When AuPt2Cs(001) surface in C2/m is calculated with DFT-r2SCAN, the surface energy is 0.30 J/m2.
We ran DFT-HSE06 on SiSeS in I212121 and found that its computed band gap is 3.46 eV.
When Ga3CoTh in I4mm is calculated with DFT (LDA), the formation energy is -0.55 eV/atom.
When the (001) surface of BaPtZn in P4/nmm is calculated with DFT-r2SCAN, the surface energy is 0.26 J/m2.
When Al3CuPr in I4mm is calculated with DFT-r2SCAN, the density is 4.97 g/cm³, the energy above competing phases is -25 meV/atom and the states at Fermi level is 0.26 per eV per atom.
We ran VASP (r²SCAN) on silicon containing 1×10¹³ arsenic atoms/cm³ and strained by −0.3% and found that its binding energy is 39.6 meV, its rms radius is 2.87 nm and its freeze-out temperature is 40.8 K.
We ran optB86b-vdW on InSnF3 in Pnma and found that its volume is 17.3 Å³/atom.
We ran our DFT code (PBEsol) on AlN: AlN with 1 C and 2 O added, and 2 N removed, structure 45cb59 and found that its energy from the start is -0.28 eV.
When GeI2 in R-3 is calculated with DD-r²SCANH with spin-orbit coupling, the computed band gap is 2.08 eV. Experimentally, GeI2 (P-3m1) has a band gap of 2.59 eV (optical measurement).
When the Cl–Si(O)–NH–Si–SH dimer structure at a strain of +1.2% is calculated with VASP (PBE, half hole), the Si 2p shift of the right atom is 1.07 eV.
We ran DFT-HSE06 on Sc2CI2 in R-3m and found that its computed band gap is 0.70 eV.
We ran DFT-r2SCAN on B1 ThSe and found that its volume is 26.2 Å³/atom. As measured, ThSe (Fm-3m) has a volume of 25.19 Å³/atom (diffraction).
We ran r²SCAN+rVV10 on Mg3Bi2Cl12 in P312 and found that its density is 3.61 g/cm³, its energy above competing phases is 26 meV/atom and its cohesive energy is 3.27 eV/atom.
When Co2TlAs2 in I4/mmm is calculated with DFT-r2SCAN, the density is 8.19 g/cm³, the energy above competing phases is 79 meV/atom, the cohesive energy is 3.54 eV/atom and the states at Fermi level is 0.56 per eV per atom.
We ran DFT-r2SCAN on Tl4Pt6P in P-6m2 and found that its volume is 20.5 Å³/atom.
When ScGeTe in I4/mmm is calculated with r²SCAN+rVV10, the density is 6.19 g/cm³, the energy above competing phases is 142 meV/atom, the cohesive energy is 4.46 eV/atom and the states at Fermi level is 0.43 per eV per atom.